Calculations on tetragonal Fe₂PtPd₉ [P4/mmm, no. 123] with PET-OMat-S (machine-learned potential) yield an atomic volume of 14.9 Å³/atom.
Calculations on tetragonal SrCuMnAs₂ [I4̄m2, no. 119] with SevenNet-0 (machine-learned potential) yield an atomic volume of 20.8 Å³/atom.
With DFT (PBE), we obtain for tetragonal HfZrSiGeO₈ [I4̄m2, no. 119] (uniaxial [110] strain of -1.5%) an atomic volume of 11.5 Å³/atom.
Calculations on tetragonal NiSbO₃ [P4mm, no. 99] with rev-vdW-DF2 yield an atomic volume of 11.3 Å³/atom.
With DFT (PBE), we obtain for B2 MnRh (+1% isotropic strain within the (001) plane) an atomic volume of 14.2 Å³/atom. When unstrained MnRh (Pm-3m) is measured, the volume is 14.10 Å³/atom (diffraction).
With DFT (PBEsol), we obtain for rhombohedral Ti₄CN₃ [R3̄m, no. 166] (+3% isotropic strain within the (0001) plane) an atomic volume of 9.8 Å³/atom.
Calculations on rhombohedral Ti₄MoN₅ [R3̄m, no. 166] (uniaxial [0001] strain of +1.5%) with DFT (PBEsol) yield an atomic volume of 9.5 Å³/atom.
With PET-MAD-S 1.6+D3(BJ) (machine-learned potential), we obtain for gamma-gallium(II) selenide an atomic volume of 24.4 Å³/atom. In the lab, GaSe (P63/mmc) shows a volume of 24.13 Å³/atom (diffraction).